First-principles data

Task: estimate the HSE06+D3(BJ) result for NiSe2 (R-3m).
Answer: V/N 19.2 A^3/atom
Experiment gives NiSe2 (Pa-3) a volume of 17.67 Å³/atom (diffraction).